Simulation summary

Formula	Space group	Case	Method	Result	experimental value
ordered Si₀.₅Ge₀.₅	R3̄m, No. 166	-	GGA-PBE	a-axis lattice constant 3.962 Å; c lattice constant 19.39 Å; volumetric mass density 3.806 g/cc; mean nearest-neighbor separation 2.393 Å; min. NN distance for Si 2.361 Å	-
ordered Hf₀.₅Zr₀.₅O₂	P2₁/m, No. 11	-	GGA-PBE	a-axis lattice constant 6.369 Å; cell parameter along the b axis 3.607 Å; c lattice constant 6.374 Å; volumetric mass density 8.112 g/cc; mean nearest-neighbor separation 2.069 Å; β (conventional cell) 111.1 °	-
NbW₂MoS₅Te₃	Pm, No. 6	under biaxial strain of -2% in the (001) plane	r2SCAN+D3(BJ)	a-axis lattice constant 5.646 Å; cell parameter along the b axis 3.212 Å; c lattice constant 13.48 Å; volumetric mass density 7.467 g/cc; mean nearest-neighbor separation 2.488 Å; min. Nb–1NN distance 2.401 Å	-
CsInCl₄	P4₂/nmc, No. 137	P = 4 GPa	GGA-PBEsol	a-axis lattice constant 6.694 Å; c lattice constant 7.989 Å; volumetric mass density 3.613 g/cc; mean nearest-neighbor separation 2.487 Å; min. In–1NN distance 2.332 Å; d_max from In to its first coordination shell 2.332 Å	-
NbOsO₄	Cmmm, No. 65	-1% axial strain in the [100] direction	r²SCAN	a-axis lattice constant 6.760 Å; cell parameter along the b axis 6.843 Å; volumetric mass density 8.542 g/cc; mean nearest-neighbor separation 2.004 Å; min. O–1NN distance 1.999 Å; d_max from O to its first coordination shell 2.031 Å	-
CuZnCrF6	P-31c	-	PBE+U	a-axis lattice constant 5.270 Å; c lattice constant 9.125 Å	-
Cu₂FeO₂F	P3̄m1, No. 164	-	PBE+U	a-axis lattice constant 3.029 Å; c lattice constant 16.41 Å	-
K₂TeCl₃Br₃	R3m, No. 160	-	GGA-PBEsol	a-axis lattice constant 7.347 Å; c lattice constant 17.81 Å; volumetric mass density 3.302 g/cc; mean nearest-neighbor separation 2.825 Å	-
Mo3ReS8	Imm2	+2.4% uniaxial strain along [100]	PBE+D3(BJ)	a-axis lattice constant 3.209 Å; cell parameter along the b axis 23.96 Å; c lattice constant 5.424 Å; volumetric mass density 5.818 g/cc; mean nearest-neighbor separation 2.390 Å; min. Mo–1NN distance 2.393 Å	-
TiPtS₄	C2/m, No. 12	-	PBE+D3(BJ)	a-axis lattice constant 12.25 Å; cell parameter along the b axis 3.456 Å; c lattice constant 5.786 Å; volumetric mass density 5.612 g/cc; mean nearest-neighbor separation 2.407 Å; β (conventional cell) 116.3 °	-
Pt₃Zn₃Sn₂	Pmm2, No. 25	+1% axial strain in the [100] direction	r²SCAN	a-axis lattice constant 4.856 Å; cell parameter along the b axis 5.931 Å; c lattice constant 4.640 Å; volumetric mass density 12.66 g/cc; mean nearest-neighbor separation 2.648 Å; min. Sn–1NN distance 2.710 Å	-
rock-salt lead monoselenide	-	P = 2 GPa	r²SCAN	a-axis lattice constant 6.106 Å; volumetric mass density 8.351 g/cc; mean nearest-neighbor separation 3.053 Å; min. Se–1NN distance 3.053 Å; d_max from Se to its first coordination shell 3.053 Å; relative volume variation -3.505 %	PbSe (halite, Fm-3m) at ambient pressure: a = 6.124 Å (298 K); PbSe (rock salt, Fm-3m) at ambient pressure: density 8.3 g/cm³ (300 K)
Ni2Ti2N3F3	R3	-	GGA-PBE	a-axis lattice constant 5.173 Å; c lattice constant 14.87 Å; volumetric mass density 4.514 g/cc; mean nearest-neighbor separation 1.969 Å; min. Ti–1NN distance 1.920 Å; d_max from Ti to its first coordination shell 2.090 Å	-
Au₄N₃Br₂Cl	C2, No. 5	-3% axial strain in the [100] direction	r²SCAN	a-axis lattice constant 11.11 Å; cell parameter along the b axis 5.342 Å; c lattice constant 8.094 Å; volumetric mass density 8.669 g/cc; mean nearest-neighbor separation 2.154 Å; min. N–1NN distance 1.997 Å	-
SnGeSi₁₀	Cm, No. 8	under biaxial strain of -1% in the (100) plane	r²SCAN	a-axis lattice constant 6.812 Å; cell parameter along the b axis 11.65 Å; c lattice constant 6.726 Å; volumetric mass density 3.112 g/cc; mean nearest-neighbor separation 2.357 Å; min. Sn–1NN distance 2.530 Å	-
Rb2MnTe2	Ibam	at 8 GPa	GGA-PBEsol	a-axis lattice constant 7.002 Å; cell parameter along the b axis 13.30 Å; c lattice constant 6.439 Å; volumetric mass density 5.330 g/cc; mean nearest-neighbor separation 2.881 Å; min. Te–1NN distance 2.617 Å	Rb2MnTe2 (Ibam): a = 7.667, b = 14.571, c = 6.996 Å (diffraction, on the paper's own axes)
ordered Ge₁.₅Si₁.₅N₄	R3, No. 146	-0.75% axial strain in the [0001] direction	GGA-PBE	a-axis lattice constant 9.454 Å; c lattice constant 5.753 Å; volumetric mass density 4.634 g/cc; mean nearest-neighbor separation 1.773 Å; min. Si–1NN distance 1.738 Å; d_max from Si to its first coordination shell 1.800 Å	-
CuPt-ordered Ga₀.₅Al₀.₅As	-	under biaxial strain of +3.6% in the (0001) plane	GGA-PBE	a-axis lattice constant 4.206 Å; c lattice constant 19.58 Å; volumetric mass density 4.094 g/cc; mean nearest-neighbor separation 2.491 Å; min. Ga–1NN distance 2.498 Å; d_max from Ga to its first coordination shell 2.553 Å	-
WSeS	P-6m2	-	PBE+D3(BJ)	a-axis lattice constant 3.215 Å; c lattice constant 24.94 Å; volumetric mass density 8.771 g/cc; mean nearest-neighbor separation 2.462 Å; min. S–1NN distance 2.413 Å; d_max from S to its first coordination shell 2.420 Å	-
ordered In₀.₂₅Ga₀.₇₅Te	P3m1, No. 156	+2% axial strain in the [11̄00] direction	PBE+D3(BJ)	a-axis lattice constant 4.191 Å; c lattice constant 33.31 Å; volumetric mass density 5.536 g/cc; mean nearest-neighbor separation 2.630 Å; min. In–1NN distance 2.610 Å; d_max from In to its first coordination shell 2.824 Å	-
ZrPbS	P4/nmm	at 1 GPa	GGA-PBEsol	a-axis lattice constant 3.956 Å; c lattice constant 8.107 Å; volumetric mass density 8.649 g/cc; mean nearest-neighbor separation 2.658 Å; min. Zr–1NN distance 2.588 Å; d_max from Zr to its first coordination shell 3.149 Å	-
Ge₂Si	P3m1, No. 156	-	GGA-PBE	a-axis lattice constant 3.987 Å; c lattice constant 19.75 Å; volumetric mass density 4.235 g/cc; mean nearest-neighbor separation 2.444 Å	-
Li₂ZnTiH₈	P1̄, No. 2	-	GGA-PBEsol	a-axis lattice constant 5.303 Å; cell parameter along the b axis 5.722 Å; c lattice constant 7.240 Å; volumetric mass density 2.287 g/cc; mean nearest-neighbor separation 1.751 Å; min. H–1NN distance 1.579 Å	-
ZnFeGaO₄	Imma, No. 74	-	PBE+U	a-axis lattice constant 6.007 Å; cell parameter along the b axis 6.009 Å; c lattice constant 8.520 Å	-
ScInO₃	R3c, No. 161	P = 3 GPa	GGA-PBEsol	a-axis lattice constant 5.387 Å; c lattice constant 14.32 Å; volumetric mass density 5.753 g/cc; mean nearest-neighbor separation 2.063 Å; min. Sc–1NN distance 2.050 Å; d_max from Sc to its first coordination shell 2.181 Å	-
bcc elemental iron	-	-	GGA-PBEsol	a-axis lattice constant 2.788 Å; volumetric mass density 8.562 g/cc; mean nearest-neighbor separation 2.414 Å	a = 2.932 Å (bcc, high-temperature, above 1394 C), density 7.87 g/cm³ (α)
TiNb2N3	Immm	+1% uniaxial strain along [001]	GGA-PBE	a-axis lattice constant 3.051 Å; cell parameter along the b axis 4.359 Å; c lattice constant 9.427 Å; volumetric mass density 7.304 g/cc; mean nearest-neighbor separation 2.149 Å; min. Nb–1NN distance 2.186 Å	-
elemental selenium (Se)	C2/m, No. 12	-	r²SCAN	a-axis lattice constant 6.947 Å; cell parameter along the b axis 3.815 Å; c lattice constant 5.199 Å; volumetric mass density 5.716 g/cc; mean nearest-neighbor separation 2.641 Å; β (conventional cell) 92.61 °	Se (P3121): density 4.82 g/cm³ (298 K)
Ba2ZnMoO6	Fm-3m	at 12 GPa	GGA-PBE	a-axis lattice constant 7.995 Å; volumetric mass density 6.915 g/cc; mean nearest-neighbor separation 2.115 Å; min. Mo–1NN distance 1.916 Å; d_max from Mo to its first coordination shell 1.916 Å; relative volume variation -7.646 %	Ba2ZnMoO6 (Fm-3m) at ambient pressure: a = 8.103 Å
HfV₄S₅Se₅	P3m1, No. 156	P = 2 GPa	PBE+D3(BJ)	a-axis lattice constant 3.308 Å; c lattice constant 28.00 Å; volumetric mass density 5.868 g/cc; mean nearest-neighbor separation 2.431 Å; min. S–1NN distance 2.347 Å; d_max from S to its first coordination shell 2.367 Å	-
rock-salt calcium monoselenide	-	-	GGA-PBE	a-axis lattice constant 5.958 Å; volumetric mass density 3.739 g/cc; mean nearest-neighbor separation 2.979 Å	a = 5.91 Å (host lattice for dilute Eu2+ doping), density 3.8 g/cm³ (cubic, 298 K)
SiAs2CSe5	P3m1	-	rev-vdW-DF2	a-axis lattice constant 3.702 Å; c lattice constant 15.22 Å; volumetric mass density 5.374 g/cc; mean nearest-neighbor separation 2.538 Å	-